DFT results

At the MACE-MPA-0 (machine-learned potential) level, hexagonal In2MgGeO6 (space group No. 187) shows a lowest optical phonon at the zone centre (negative if imaginary) of 65.18 cm⁻¹.
At the GGA-PBEsol level, orthorhombic MnCrAs2 (space group No. 58) shows a magnetic moment of 1.17 μB per atom.
At the PET-OMAD-S (machine-learned potential) level, tetragonal AlBiHgTe4 (space group No. 82) (remark: without LO-TO splitting) shows a highest zone-center phonon of 303 cm⁻¹.
At the r²SCAN level, cubic SnCs2I6 (space group No. 225) (remark: without LO-TO splitting) shows a highest zone-center phonon of 159 cm⁻¹.
According to GGA-PBE, monoclinic AlGa2InP4 (space group No. 6) has an electron effective mass of 0.12 electron masses.
At the PET-MAD-S 1.6 (machine-learned potential) level, rhombohedral NbTi6N7 (space group No. 166) shows an elastic constant C44 of 185.8 GPa.
According to AM05, ferroelectric NbLiO3 (uniaxial strain ε = -3% along [1-100]) (remark: doubtful) has an electron effective mass of 1.22 electron masses.
At the PBE+D3(BJ) level, Mo3ReS7Te (space group Cm) (+1.5% biaxial strain in the (100) plane) shows a volume of 18.3 Å³ per atom.
At the MACE-MPA-0 (machine-learned potential) level, rhombohedral CdB2HfO6 (space group No. 148) shows a formation energy of -2.69 eV per atom.
According to Stillinger-Weber (force field), monoclinic Zn5HgS4Se2 (space group No. 8) has a lowest optical phonon at the zone centre (negative if imaginary) of 58.10 cm⁻¹.
Experimentally, InBa2SbTe5 (Pnma) has a volume of 35.34 Å³/atom (153 K, diffraction). At the GGA-PBEsol level, orthorhombic InBa2SbTe5 (space group No. 36) shows a volume of 35.2 Å³ per atom.
At the PET-OMat-S (machine-learned potential) level, orthorhombic GaIn2P3 (space group No. 44) (uniaxial strain ε = -1.6% along [001]) (remark: without LO-TO splitting) shows a highest zone-center phonon of 350 cm⁻¹.
When IrTe2 (C2) is measured, the volume is 23.77 Å³/atom (100 K, diffraction). At the GGA-PBE level, IrTe2 (space group Pa-3) shows a volume of 23.3 Å³ per atom.
At the r²SCAN level, tetragonal TaAlO4 (space group No. 115) (remark: doubtful: it includes the strain energy of another functional's geometry) shows a formation energy of -2.96 eV per atom.
At the SCAN level, MnSe (space group P63/mmc) shows a largest spin moment on one atom of 4.194 μB.
According to GGA-PBEsol, tetragonal SnMnIn2Te4 (space group No. 121) ((001) biaxial strain, ε = -1.6%) has a lattice constant a of 8.142 Å, a lattice constant c of 6.894 Å, a density of 6.640 g/cm³, a mean distance to the nearest neighbour of 2.894 Å, a shortest distance from Mn to its first shell of neighbours of 2.711 Å and a longest distance from Mn to its first shell of neighbours of 2.711 Å.